First-principles data

| crystal | symmetry | case | functional | remark | calculated band gap Eg [eV] | experiment |
|---|---|---|---|---|---|---|
| Sc4AlN5 | I4/mmm | at 5 GPa | HSE06 | - | 1.03 | - |
| Os2CdZn4Ga | R-3m | - | WC | - | 0.00 | - |
| PbTiO₃ | No. 160 | with the lattice vectors of BaTiO₃ | GW (G0W0 from PBE) | - | 4.09 | - |
| antiperovskite Ca₃PbO | - | - | MS2 | doubtful: the gap is so narrow that the bands may be crossed or inverted | 0.05 | - |
| InP | No. 166 | - | r2SCAN | - | 0.82 | InP (phase not stated): band gap = 1.35 eV (p-type layer) |
| KBiHf₂O₆ | No. 12 | - | HSE06@PBE | - | 4.12 | - |
| Mg₄PI₅ | No. 189 | - | optB88-vdW | - | 1.22 | - |
| ordered Cd₀.₅Zn₀.₅SnO₃ | No. 146 | - | PBE | - | 1.08 | - |
| ZrTiO4 | P2/c | -1% biaxial strain in the (010) plane | HSE06 | - | 4.37 | unstrained ZrTiO4 (alloy, Pbcn): band gap = 3.65 eV (diffuse reflectance at room temperature) |
| Cd₅HgSe₃Te₃ | No. 8 | +1% [100] uniaxial strain, lateral dimensions fixed | LDA | - | 0.00 | - |
| TiFeO₃ | No. 161 | uniaxial strain ∥ [0001]: +2.4% | PBE | - | 0.00 | - |
| InAlPAs | Pmm2 | +1.5% biaxial strain in the (001) plane, other dimensions held | r2SCAN+D4 | - | 1.45 | - |
| tetragonal perovskite BaTiO₃ | - | uniaxial strain ∥ [001]: +0.5% | GW (G0W0 from PBEsol) | - | 3.43 | unstrained BaTiO3 (P4mm): band gap = 3.2 eV |
| ScInYGaN₄ | No. 10 | uniaxial strain ∥ [100]: +0.8% | LDA (VWN) | - | 0.19 | - |
| α-cristobalite SiO₂ | No. 92 | - | HSE03 | - | 7.10 | SiO2 (phase not stated): band gap = 8.8 eV (approximate value) |
| h-ScN | No. 194 | - | r2SCAN+rVV10 | - | 0.79 | ScN (Fm-3m): band gap = 0.9 eV |
| CsSnI2Br perovskite | P4/mmm | - | MS2 | doubtful: the gap is so narrow that the bands may be crossed or inverted | 0.13 | CsSnI2Br (phase not stated): optical gap = 1.37 eV (Tauc plot) |
| ordered Al₀.₇₅In₀.₂₅P | No. 215 | - | PBE | - | 1.79 | - |
| Ba₃Ru₂O₇ | No. 139 | +2% [001] uniaxial strain, lateral dimensions fixed | PBEsol | - | 0.00 | - |
| GeSi₂N₄ | No. 11 | +3% biaxial strain parallel to (001), zero out-of-plane strain | HSE06@PBE | - | 4.53 | - |
| SnC | No. 186 | - | HSE06@PBE | - | 1.69 | - |
| ordered Zr₀.₅Ti₀.₅PBr | - | 2D slab | HSE06 | - | 0.00 | - |
| CuAuSn | No. 139 | - | PBEsol | - | 0.00 | - |
| zinc-blende GaN | - | ε_biax = +2.4% in the (110) plane | GW (G0W0 from PBE) | - | 2.40 | unstrained GaN (F-43m): band gap = 3.28 eV |